Simulation summary

compound; symmetry; case; functional; remark; result; lab value
La2NbO5; I4/m; neutral La-on-Nb antisite, 32-atom cell; N12; -; "calculated largest spacing between adjacent energy levels near the Fermi level 1.722 eV; calculated highest occupied to lowest unoccupied eigenvalue gap 1.722 eV"; -
orthorhombic ZnSiN2; Pna21; -; PBE0; -; "calculated largest spacing between adjacent energy levels near the Fermi level 5.590 eV; calculated highest occupied to lowest unoccupied eigenvalue gap 5.590 eV"; -
LiInW₂O₈; C2/c, #15; Cu on the Li site (CuLi), 1 in every 4 substituted; HSE; -; "calculated largest spacing between adjacent energy levels near the Fermi level 1.990 eV; calculated highest occupied to lowest unoccupied eigenvalue gap 1.990 eV"; -
SrRh2P2; P3221; -; HSE; -; "calculated largest spacing between adjacent energy levels near the Fermi level 0.439 eV; calculated highest occupied to lowest unoccupied eigenvalue gap 0.439 eV"; -
Cd₃Zn₅Se₄Te₄; R3m, #160; S on the Se site (SSe) (site 4 of 4), 1 in every 12 substituted; HSE; -; "calculated largest spacing between adjacent energy levels near the Fermi level 0.918 eV; calculated highest occupied to lowest unoccupied eigenvalue gap 0.918 eV"; -
CdIn₂SeTe₃; P1, #1; Al on the In site (AlIn) (site 1 of 2), 1 in every 10 substituted; HSE; -; "calculated largest spacing between adjacent energy levels near the Fermi level 1.775 eV; calculated highest occupied to lowest unoccupied eigenvalue gap 1.775 eV"; -
Mg₂AgAlS₄; I4̄2m, #121; Fe on the Mg site (FeMg), 1 in every 16 substituted; HSE; -; "calculated largest spacing between adjacent energy levels near the Fermi level 3.283 eV; calculated highest occupied to lowest unoccupied eigenvalue gap 3.283 eV; total spin moment per cell 4 Bohr magnetons; maximum local spin moment 3.578 Bohr magnetons"; -
wurtzite BeO; P6₃mc, #186; -; HISS; -; "calculated largest spacing between adjacent energy levels near the Fermi level 10.85 eV; calculated highest occupied to lowest unoccupied eigenvalue gap 10.85 eV"; band gap 10.6 eV
AuAsS4; P-1; neutral S vacancy (site 2 of 4), 36-atom cell; LDA; -; "calculated largest spacing between adjacent energy levels near the Fermi level 0.746 eV; calculated highest occupied to lowest unoccupied eigenvalue gap 0.746 eV"; -
6H-SiC; P6₃mc, #186; Au on the Si site (AuSi) (site 3 of 3), 1 in every 24 substituted; r2SCAN+rVV10; -; "calculated largest spacing between adjacent energy levels near the Fermi level 0.711 eV; calculated highest occupied to lowest unoccupied eigenvalue gap 0.000 eV"; undoped SiC (6H, P63mc): band gap 3.02 eV (indirect)
ZrSnS4; -; neutral Zr vacancy in a sheet, 36-atom cell; HSE; -; "calculated largest spacing between adjacent energy levels near the Fermi level 2.131 eV; calculated highest occupied to lowest unoccupied eigenvalue gap 2.131 eV"; -
VIn₂AlO₆; R3, #146; -; HSE; doubtful; calculated largest spacing between adjacent energy levels near the Fermi level 2.363 eV; -
Pt₃TeS₂Se₃; -; As on the Se site (AsSe) (site 3 of 3) in a sheet, 1 in every 9 substituted; HSE; -; "calculated largest spacing between adjacent energy levels near the Fermi level 1.363 eV; calculated highest occupied to lowest unoccupied eigenvalue gap 0.000 eV"; -
NaInSi₂O₆ pyroxene; -; -; HSE; -; "calculated largest spacing between adjacent energy levels near the Fermi level 5.584 eV; calculated highest occupied to lowest unoccupied eigenvalue gap 5.584 eV"; -
CaGe2O5; Pbam; Mn substituting for Ca, 1 in 4; HSE; -; "calculated largest spacing between adjacent energy levels near the Fermi level 3.885 eV; calculated highest occupied to lowest unoccupied eigenvalue gap 3.885 eV; total spin moment per cell 5 Bohr magnetons; maximum local spin moment 4.509 Bohr magnetons"; -
CdSn₂S₃; Imm2, #44; -; r2SCAN+rVV10; -; "calculated largest spacing between adjacent energy levels near the Fermi level 0.479 eV; calculated highest occupied to lowest unoccupied eigenvalue gap 0.479 eV"; -
TaOCl2Br; C2/m; neutral Ta vacancy, 30-atom cell; HSE06+D3(BJ); -; "calculated largest spacing between adjacent energy levels near the Fermi level 2.066 eV; calculated highest occupied to lowest unoccupied eigenvalue gap 0.518 eV; total spin moment per cell 1 Bohr magnetons; maximum local spin moment 0.239 Bohr magnetons"; -
AuAlS2; C2/c; Hg substituting for Al, 8.33% Hg; GGA-PBEsol; -; "calculated largest spacing between adjacent energy levels near the Fermi level 0.564 eV; calculated highest occupied to lowest unoccupied eigenvalue gap 0.000 eV"; -
SnGeSSe₃; P3m1, #156; -; HSE06+D3(BJ); -; "calculated largest spacing between adjacent energy levels near the Fermi level 0.551 eV; calculated highest occupied to lowest unoccupied eigenvalue gap 0.551 eV"; -
Tl₂ZrF₆; P3̄m1, #164; In on the Tl site (InTl), 1 in every 6 substituted; HSE12s; -; "calculated largest spacing between adjacent energy levels near the Fermi level 4.612 eV; calculated highest occupied to lowest unoccupied eigenvalue gap 4.612 eV"; -
KTcO₃; P2₁/m, #11; neutral vacancy on the O sublattice (VO) (4-fold site), 30-atom supercell; HISS+SOC; -; "calculated largest spacing between adjacent energy levels near the Fermi level 3.217 eV; calculated highest occupied to lowest unoccupied eigenvalue gap 3.217 eV"; -
Bi₄Si₃O₁₂; I4̄3d, #220; vanadium on the Si site, 1 in every 6 substituted; HSE; doubtful; calculated largest spacing between adjacent energy levels near the Fermi level 3.030 eV; undoped Bi4Si3O12 (I-43d): optical gap 4.35 eV (single crystal, transmission cut-off wavelength)
ordered AlAs₀.₈₇₅Sb₀.₁₂₅; Cm, #8; -; r²SCAN; -; "calculated largest spacing between adjacent energy levels near the Fermi level 1.404 eV; calculated highest occupied to lowest unoccupied eigenvalue gap 1.404 eV"; -
1T-TiS₂; -; -; HSE; -; "calculated largest spacing between adjacent energy levels near the Fermi level 0.613 eV; calculated highest occupied to lowest unoccupied eigenvalue gap 0.613 eV"; band gap 0.3 eV (give or take 0.1, an indirect gap, at an unstated temperature, by angle-resolved photoemission, on a nearly stoichiometric sample)